DFT results

formula & symmetry & functional & result & measured \\
\hline
NaTa$_3$O$_6$ & Immm & r2SCAN meta-GGA & theoretical band gap 0.00 eV & - \\
Ni2Al & Pnma & r2SCAN meta-GGA & density 7.12 g/cm³; energy above competing phases 16 meV/atom; cohesive energy 4.80 eV/atom; states at Fermi level 0.62 per eV per atom & - \\
Ga(SO$_4$)F & C2/c & r2SCAN+rVV10 & bulk modulus 87 GPa & - \\
RhSCl & P$\bar{3}$m1 & r2SCAN+D4 & density 5.02 g/cm³ & - \\
K$_3$PS$_4$ (potassium tetrathiophosphate) & I$\bar{4}$3m & r2SCAN meta-GGA & density 2.08 g/cm³; energy above competing phases 43 meV/atom; cohesive energy 3.36 eV/atom & - \\
BaTiS$_3$ (barium titanium sulfide) & Cmc2$_1$ & r2SCAN meta-GGA & net moment 0.00 μB per atom & - \\
Li$_3$NbS$_4$ & I$\bar{4}$3m & DFT (PBE) & density 2.58 g/cm³; energy above competing phases 137 meV/atom; cohesive energy 4.06 eV/atom & Li3NbS4 (rock salt): density = 2.92 g/cm³ (powder, mechanochemically prepared, may contain amorphous phase, gas pycnometry) \\
Hg1 Se4 Si1 Sr1 & Ama2, No. 40 & r2SCAN+rVV10 & theoretical band gap 1.80 eV & - \\
CsLuBiF$_7$ & Cmcm & r2SCAN meta-GGA & theoretical band gap 5.72 eV & - \\
BaAgP & P6$_3$/mmc & a learned potential, quasi-harmonic to first order, on a structure that the potential relaxed and DFT didn't & mean linear thermal expansion at 300 K by a learned potential 14.0 10⁻⁶/K; mean linear thermal expansion from 300 to 1000 K by a learned potential 14.5 10⁻⁶/K; mean Grüneisen parameter at 300 K by a learned potential 1.55; thermal pressure coefficient at 300 K by a learned potential 2.41 MPa/K; thermal expansion along a at 300 K by a learned potential 12.8 10⁻⁶/K; thermal expansion along b at 300 K by a learned potential 12.8 10⁻⁶/K & - \\
NaMgAs & P4/nmm & DFT (PBE) & net moment 0.00 μB per atom & - \\
TlCl (thallium chloride) & I4$_1$/amd & r2SCAN+rVV10 & energy of formation -1.19 eV per atom & TlCl (Pm-3m): formation enthalpy = -204.1 kJ/mol, or -1.058 eV/atom (298 K) \\
AcSn2Br7 & P21 & HSE06 hybrid DFT & theoretical least direct gap 3.78 eV & - \\
CaB$_8$O$_7$N$_4$ & P1 & r2SCAN meta-GGA & energy of formation -2.18 eV per atom & - \\
Tl2MnPdF6 & I4/mmm & r2SCAN+U & net moment 0.00 μB per atom & - \\
LiBe$_3$AlO$_5$ & P6$_3$mc & r2SCAN meta-GGA & net moment 0.00 μB per atom & - \\
cubic ruthenium ditelluride & - & r2SCAN meta-GGA & theoretical band gap 0.29 eV & band gap = 0.39 eV (single crystal, optical absorption) \\
Ba4As3 & I-43d & HSE06 hybrid DFT & theoretical band gap 0.00 eV & - \\
CaBi$_2$Al$_2$O$_7$ & R32 & r2SCAN meta-GGA & net moment 0.00 μB per atom & - \\
BiCuS$_2$ & Pnma & r2SCAN+rVV10 & bulk modulus 61 GPa & - \\
K$_2$RuInH$_6$ & Fm$\bar{3}$m & r2SCAN meta-GGA & volume 12.0 Å³ per atom & - \\
CoZnAl$_2$ & P4$_2$/mnm & DFT (PBE) & volume 15.3 Å³ per atom & - \\
α-germanium telluride & - & HSE06 hybrid DFT & theoretical least direct gap 1.09 eV & - \\
Cs$_2$TlScBr$_6$ & Fm$\bar{3}$m & r2SCAN+rVV10 & theoretical least direct gap 3.16 eV & - \\
FePd5H & Cm & r2SCAN meta-GGA & largest atomic moment 3.45 μB; magnetisation 0.59 T; size of the spin polarisation at Fermi level 49 %; lead of parallel spins over the best other order 51 meV per magnetic atom & - \\
CsHg$_2$Br$_5$ & P2$_1$/m & r2SCAN+rVV10 & net moment 0.00 μB per atom & - \\
Ba$_2$Ru$_3$Zn$_{14}$ & R$\bar{3}$m & r2SCAN meta-GGA & net moment 0.12 μB per atom & - \\
Rb3Lu3Te2S4 & P-3m1 & HSE06 hybrid DFT & theoretical band gap 1.22 eV & - \\
Ca$_9$FeO$_{10}$ & R$\bar{3}$m & r2SCAN+U & theoretical band gap 2.75 eV & - \\
SrMnO$_2$ & C2/c & the learned potential PET-OMATPES, at its own relaxed structure and not DFT's & volume, as a learned potential alone relaxes it 14.75 Å³ per atom; formation energy, as a learned potential alone relaxes it -2.382 eV per atom; energy above rivals, as a learned potential alone relaxes it 112 meV per atom & - \\
KTl$_2$HgI$_5$ & Cmc2$_1$ & r2SCAN+rVV10 & energy of formation -0.77 eV per atom & - \\
LiMgF3 & R3c & DFT (PBE) & density 2.82 g/cm³; cohesive energy 4.60 eV/atom & - \\